Simulation summary

| Crystal | Space group | lab value | Theory | Volume [Å³ per atom] |
|---|---|---|---|---|
| rhombohedral LuCuTe2 | R-3m, no. 166 | - | r²SCAN+rVV10 | 25.4 |
| orthorhombic Cu3AlO6 | Pmmn, no. 59 | - | r2SCAN meta-GGA | 9.7 |
| orthorhombic Sc2RhIr11Sn2B2 | Pmm2, no. 25 | - | r2SCAN meta-GGA | 14.4 |
| trigonal Al3O4 | P-3, no. 147 | - | r2SCAN meta-GGA | 9.0 |
| triclinic AgTeOF5 | P-1, no. 2 | - | r2SCAN meta-GGA | 14.9 |
| trigonal BeTa2O6 | P321, no. 150 | - | r2SCAN meta-GGA | 10.8 |
| monoclinic ScFe | C2/m, no. 12 | - | r2SCAN meta-GGA | 17.0 |
| V2SiO5 | Fddd | - | r²SCAN+U | 11.2 |
| KCuS | Pnma | - | r²SCAN+rVV10 | 28.6 |
| rhombohedral Be3Sb2P4 | R-3m, no. 166 | - | r²SCAN+rVV10 | 17.6 |
| monoclinic Mo3S7 | C2, no. 5 | - | r²SCAN+rVV10 | 19.5 |
| tetragonal VMnIn2 | P4mm, no. 99 | - | r2SCAN meta-GGA | 18.8 |
| triclinic Cu9Ge | P-1, no. 2 | - | r2SCAN meta-GGA | 11.8 |
| ZrGe3 | Pmma | - | r2SCAN meta-GGA | 19.1 |
| tetragonal Mn2CoBe | P42/mnm, no. 136 | - | r2SCAN meta-GGA | 11.4 |
| monoclinic HoCu2O4 | C2/c, no. 15 | - | r2SCAN meta-GGA | 10.7 |
| monoclinic ScMg2Si2 | P21/c, no. 14 | - | r2SCAN meta-GGA | 19.8 |
| ZnCoS2 | I-42d | - | r²SCAN+rVV10 | 18.6 |
| cubic TiFe2 | Fd-3m, no. 227 | TiFe2 (P63/mmc): volume 12.89 Å³/atom (diffraction) | DFT (PBEsol) | 12.2 |
| tetragonal V9Cr3Ni4 | P-42m, no. 111 | - | r2SCAN meta-GGA | 12.4 |
| orthorhombic AlC3N5 | Pmmn, no. 59 | - | r²SCAN+rVV10 | 9.9 |
| monoclinic Pd3B2 | P21/c, no. 14 | - | r2SCAN meta-GGA | 12.1 |
| CaMn3Ge | P4/nmm | - | r2SCAN meta-GGA | 18.6 |
| SrMoSiO6 | P1 | - | r2SCAN meta-GGA | 14.0 |